When a (11-20)-oriented surface of Sn3Ge4C (P3m1) (6.1 Å thick film) is calculated with r2SCAN+rVV10, the E_surf is 0.7 J/m².

We ran r2SCAN on tin replacing lead (Sn(Pb)) in CsPbCO3F (P-6m2) (on 1 of 6 sublattice sites) (remark: doubtful: the cell's symmetry or starting geometry may have kept it from a lower structure) and found that its computed maximum gap around the Fermi energy is 3.480 eV and its computed HOMO-LUMO gap is 3.480 eV. In experiments on undoped CsPbCO3F (P-6m2), the optical gap is 4.15 eV (at an unstated temperature, by UV-visible diffuse reflectance).

We ran r2SCAN on LaSc3N2O3 (Cm) and found that its atomic volume is 14 Å³/atom.

We ran r2SCAN+D3(BJ)-ATM on a (110)-oriented surface of TaNbWSi6 (Fmm2) (8.0 Å thick film) and found that its near-Fermi-level density of states (DOS, window half-width ≈ 0.2 eV) is 0.394 states/eV per atom.

When tantalum replacing tungsten (Ta(W)) (next to 6 Mo and 2 W) in W2Mo (C2/m) (on 1 of 16 sublattice sites) is calculated with LDA (remark: doubtful: it includes the strain energy of another functional's geometry), the substitutional energy is -0.5 eV.

We ran PET-MAD-S 1.6 (machine-learned potential) on Rh2AgZn3 (Cmmm) (remark: without LO-TO splitting) and found that its highest phonon wavenumber at q = 0 (without LO–TO splitting) is 227 cm⁻¹.

When the (001) surface of Ca6Pt5Au (Immm) (14.7 Å film) is calculated with PBEsol, the E_surf is 0.9 J/m².

We ran PBEsol on WMoRu5Ag (Amm2) and found that its near-Fermi-level density of states (DOS, window half-width ≈ 0.4 eV) is 0.765 states/eV per atom.

We ran PBEsol on the (10-10) surface of NbMn2 (P63/mmc) (4.1 Å film) and found that its magnetic moment per atom is 0.3 Bohr magnetons per atom.

When selenium replacing oxygen (Se(O)) (site 1 of 4) in GaNbO4 (C2/m) (on 1 of 24 sublattice sites) is calculated with MACE-MPA-0 (machine-learned potential), the substitutional energy is 4.9 eV.

When nickel replacing copper (Ni(Cu)) (site 1 of 2) in kesterite BeCu2SnSe4 (on 1 of 8 sublattice sites) is calculated with r2SCAN, the net spin magnetization integrated over the cell is 1 Bohr magnetons and the highest spin moment of any atom is 0.834 Bohr magnetons.

We ran SCAN+rVV10 on lead replacing zirconium (Pb(Zr)) in rock-salt ZrC (Fm-3m) (on 1 of 16 sublattice sites) (remark: doubtful: it includes the strain energy of another functional's geometry) and found that its substitutional energy is 8.1 eV.